Heusler Co2ZrSn (Fm-3m), transition: Curie by PBE force theorem, Monte Carlo → Curie temperature from the magnetic force theorem 422 K [experiment: Curie temperature = 448 K]